How well do first-principles methods describe Sr3GaAs3 (Pnma)?

Volume. In the lab it is 28.54 Å³/atom (200 K, diffraction). Calculations give 28.38 Å³/atom with r²SCAN+rVV10.